Computed values

## W$_{2}$P$_{3}$ (space group P6$_{3}$/mmc, hexagonal)
HSE06+D3(BJ) results
density of states within about 0.2 eV of the Fermi level: 0.470 states/eV per atom

## WMo5 (space group C2/m)
hybrid DFT (HSE06) results
density of states within about 0.2 eV of the Fermi level: 0.422 states/eV per atom

## SnMn$_{3}$Ge$_{2}$ (space group P6/mmm, hexagonal)
PBEsol+SOC results
density of states within about 0.2 eV of the Fermi level: 0.486 states/eV per atom
largest spin moment on one atom: 2.091 μB
largest orbital moment on one atom, in size: 0.028 μB

## NbRu2Al (space group Fm-3m)
rev-vdW-DF2 results
density of states within about 0.2 eV of the Fermi level: 0.074 states/eV per atom

## Heusler GaCo$_{2}$Hf
WC results
density of states within about 0.2 eV of the Fermi level: 0.412 states/eV per atom
mean Fermi velocity: 3.438 10⁵ m/s
spin polarisation near the Fermi level: 70.15 %
largest spin moment on one atom: 0.576 μB

## Bi$_{3}$GaHf$_{2}$ (space group P$\bar{4}$m2, tetragonal), (001)-plane biaxial strain: -4.5%, cell clamped out of plane
hybrid DFT (HSE06) results
density of states within about 0.2 eV of the Fermi level: 0.288 states/eV per atom
energy relative to the unstrained cell: 73.49 meV/atom
mean in-plane stress, positive in tension: -12.38 GPa

## fcc Pt
DFT-PBEsol results
density of states within about 0.2 eV of the Fermi level: 1.794 states/eV per atom
mean Fermi velocity: 4.367 10⁵ m/s
shear modulus (Hill average): 66.20 GPa
Young's modulus (Hill average): 184.6 GPa
elastic constant C11: 359.0 GPa
elastic constant C12: 256.1 GPa
lab value: shear modulus = 62 GPa, Young's modulus = 170 GPa (polycrystal, wire), C11 = 346.7 GPa (fcc, 298 K), C12 = 245.8 GPa (single crystal, 300 K, inelastic X-ray scattering)

## CuLuSi (space group P6$_{3}$mc, hexagonal), (0001)-plane biaxial strain: +3%, cell clamped out of plane
WC results
density of states within about 0.2 eV of the Fermi level: 0.169 states/eV per atom
energy relative to the unstrained cell: 26.52 meV/atom
mean in-plane stress, positive in tension: 7.819 GPa

## GaAl3N2Bi2 (space group Cmm2), on the lattice of GaAl3N2Sb2
DFT (LDA) results
density of states within about 0.2 eV of the Fermi level: 0.227 states/eV per atom

## AuTi$_{3}$N (space group P6$_{3}$/mmc, hexagonal)
DFT-PBEsol results
density of states within about 0.2 eV of the Fermi level: 0.856 states/eV per atom
shear modulus (Hill average): 77.94 GPa
Young's modulus (Hill average): 203.0 GPa
elastic constant C11: 301.0 GPa
elastic constant C12: 120.3 GPa
elastic constant C13: 95.29 GPa

## NiAuY (space group Imma, orthorhombic)
hybrid DFT (HSE06) results
density of states within about 0.2 eV of the Fermi level: 0.463 states/eV per atom

## PdSe (space group P4$_{2}$/mmc, tetragonal), P = 1.5 GPa
DFT (LDA) results
density of states within about 0.2 eV of the Fermi level: 0.295 states/eV per atom
mean Fermi velocity: 2.772 10⁵ m/s